DFT results

CoMnO4 (C2/m, #12), nanosheet, 3-layer-thick film
functional: HISS
maximum local spin moment: 2.829 μB

CeMn4Cu3O12 (Im-3)
functional: DFT-HSE06
remark: doubtful
maximum local spin moment: 3.414 μB

hexagonal VCsCl3, (10-10) slab, 12.4 Å slab
functional: DFT-r2SCAN
remark: not the ground state
maximum local spin moment: 2.610 μB

AlCoMn2 (F-43m, #216)
functional: PBEsol+U
remark: doubtful: the moment doesn't fit the electron count, so bands are partly filled on this k-mesh
maximum local spin moment: 4.134 μB

CrInO2 (R-3m, #166)
functional: DFT-r2SCAN
maximum local spin moment: 2.602 μB

TiCr2Ag2Se6 (P-31m, #162), (10-11) slab, 8.3 Å slab
functional: DFT-r2SCAN
maximum local spin moment: 3.067 μB

Al19In4GeAs4Sb20 (P3m1, #156)
functional: DFT-r2SCAN
remark: doubtful: the moment doesn't fit the electron count, so bands are partly filled on this k-mesh
maximum local spin moment: 0.086 μB

Cr2HgO4 (Fd-3m, #227)
functional: GAM
maximum local spin moment: 3.052 μB
lab value: ordered moment 1.74 μB (for Cr, assuming a single magnetic phase, at a low temperature, by neutron diffraction, on a polycrystal)

Ag2NiO2 (R-3m), N substituting for O, 7.14% N
functional: DFT-HSE06
maximum local spin moment: 1.449 μB

Mn2NiAl3 (P4/mmm), (110) surface, 3.9 Å film
functional: DFT-PBEsol
maximum local spin moment: 2.872 μB

Mn2SSe2 (R-3m, #166), nanosheet, 2-layer-thick film
functional: HSEsol
maximum local spin moment: 4.233 μB

CuNaF3 (Pnma, #62), (001) slab, 5.4 Å slab
functional: PBEsol+U
remark: doubtful: the run may have ended in a false, metastable or unconverged electronic or spin state
maximum local spin moment: 0.000 μB

CuPtFe (Imm2, #44), (100) slab, 4.0 Å slab
functional: DFT-HSE06
remark: doubtful: the result may have an error that comes from the set-up or the analysis
maximum local spin moment: 3.470 μB

Ga7Te10 (R32), Au substituting for Ga (site 1 of 3), 1 in 14
functional: DFT (LDA)
maximum local spin moment: 0.000 μB

Si31Cl (R3m, #160)
functional: DFT-r2SCAN
remark: doubtful: the moment doesn't fit the electron count, so bands are partly filled on this k-mesh
maximum local spin moment: 0.050 μB

CsCuS (Cmcm), neutral Cu vacancy, 36-atom cell
functional: DFT-r2SCAN
maximum local spin moment: 0.097 μB

CuGeO3 (P21/c), (010) surface, 6.8 Å film
functional: HISS
maximum local spin moment: 0.765 μB

MoF5 (C2/c, #15)
functional: DFT-r2SCAN
maximum local spin moment: 0.585 μB

Ti2VSn2S10 (C2/m)
functional: HSE06+D3(BJ)
maximum local spin moment: 1.071 μB

KH3Cu2S2O10 (C2/m)
functional: r2SCAN+D4
maximum local spin moment: 0.728 μB

FeCu2SiS4 (Pmn2_1, #31)
functional: BEEF-vdW
maximum local spin moment: 3.192 μB
lab value: ordered moment 2.9 μB (for Fe, 2 K, neutron powder diffraction)

wurtzite SiC, Cu_Si, 1/36 substitution
functional: DFT-r2SCAN
maximum local spin moment: 0.620 μB

NdTlS2 (R-3m)
functional: DFT-HSE06
maximum local spin moment: 2.837 μB

V2CuO6 (P-1, #2), (110) slab, 9.6 Å slab
functional: HISS
maximum local spin moment: 0.805 μB